When orthorhombic Sc3CoC4 (Immm) (-2% biaxial strain in the (001) plane) is calculated with PET-MAD-S 1.6 (machine-learned potential), the volume is 10.7 Å³ per atom. As measured, unstrained Sc3CoC4 (Immm) has a volume of 11.11 Å³/atom (293 K, diffraction).

When monoclinic ordered Sn0.125Si0.875C (Cm) (at 9 GPa) is calculated with r²SCAN, the longest distance from Sn to its first shell of neighbours is 2.106 Å and the change in volume is -3.850 %.

When orthorhombic LuScAl2O6 (Imm2) is calculated with SevenNet-l3i5 (machine-learned potential), the volume is 9.9 Å³ per atom.

We ran WC on cubic CuNi2O4 (Fd-3m) and found that its largest spin moment on one atom is 0.340 μB.